Q: What does HSE06+D3(BJ) give for C12H8AuN5O3 [#5] (remark: doubtful: it includes the strain energy of another functional's geometry)?
A: The enthalpy of formation is 0.1 eV per atom.

As measured, KO3Cl (P21/m) has a = 4.657, b = 5.591, c = 7.099 Å (single crystal, single-crystal X-ray diffraction, on the paper's own axes) and a density of 2.34 g/cm³ (290 K).
Q: What does DFT-PBEsol give for monoclinic KO<sub>3</sub>Cl [P2<sub>1</sub>/m]?
A: The cell parameter a is 4.625 Å, the b is 5.598 Å, the unit-cell edge length c is 7.047 Å, the density is 2.359 g/cm^3, the average nearest-neighbor distance ⟨d<sub>NN</sub>⟩ is 1.757 Å and the conventional unit cell angle β is 109.0 degrees.

Q: What does PET-MAD-S 1.6 (machine-learned potential) give for WInCl<sub>6</sub> [F-43m]?
A: The enthalpy of formation is -1.0 eV per atom.

Task: estimate the DFT-PBEsol result for Y2ScAlO6 [R-3] (remark: without LO-TO splitting).
Answer: maximum zone-center phonon frequency (no LO-TO splitting) 714 cm-1

Task: estimate the HSE12 result for TeSe<sub>2</sub> [P4<sub>1</sub>2<sub>1</sub>2].
Answer: calculated bandgap energy 1.4 eV

Experiment gives unstrained CdTe (F-43m) a band gap of 1.45 eV (bulk).
Task: estimate the v2-sregTM result for cinnabar cadmium telluride (shear strain of +3% between the [11-20] and [1-100] directions).
Answer: calculated lowest direct band-gap energy E<sub>dir</sub> 0.699 eV

Q: What does PET-OMat-S (machine-learned potential) give for Co3GeSi [Cmcm] (-1.6% biaxial strain in the (001) plane)?
A: The V/N is 12 Å3/atom.

Task: estimate the HSE06+D3 result for SO<sub>3</sub> (sulfur trioxide) [Cmcm].
Answer: calculated bandgap energy 5.5 eV

Task: estimate the PET-OMat-S (machine-learned potential) result for Sc5Ag4Al [P4/mmm] (-0.75% biaxial strain in the (100) plane).
Answer: E<sub>strain</sub> 0.367 meV atom⁻¹ and avg. in-plane stress (+ = tension) -0.383 GPa

Task: estimate the vdW-DF3-opt2 result for HfTaSe<sub>4</sub> [P-3m1].
Answer: enthalpy of formation -1.1 eV per atom

Q: What does DFT-HSE06 give for Rb<sub>2</sub>SrCdP<sub>2</sub> [P-4m2]?
A: The calculated bandgap energy is 1.4 eV.

Task: estimate the PET-OMat-S (machine-learned potential) result for Y6ScInN8 [P2/m] (+0.8% uniaxial strain along [100]).
Answer: V/N 14 Å3/atom

Q: What does DFT-HSE06 give for In<sub>2</sub>Ge<sub>2</sub>O<sub>7</sub> (indium germanate) [Fd-3m] (+2.4% [110] uniaxial strain, lateral dimensions fixed)?
A: The average nearest-neighbor distance ⟨d<sub>NN</sub>⟩ is 1.951 Å, the smallest first-neighbour distance of germanium is 1.876 Å and the largest Ge–ligand distance in the first coordination shell is 1.929 Å.

Task: estimate the DFT-r2SCAN result for ordered Sn<sub>0.5</sub>Si<sub>1.5</sub>GeC [P-4m2].
Answer: V/N 16 Å3/atom

Q: What does HSE06+D3 give for As2O3 [R3m] (-1% uniaxial strain along [1-100]) (remark: doubtful: two programs disagree under rVV10)?
A: The unit-cell edge length c is 11.42 Å.

Q: What does DFT-PBEsol give for CaIn4As2 [C2/m]?
A: The N(E) within ~0.2 eV of E<sub>F</sub> is 0.377 states/eV per atom.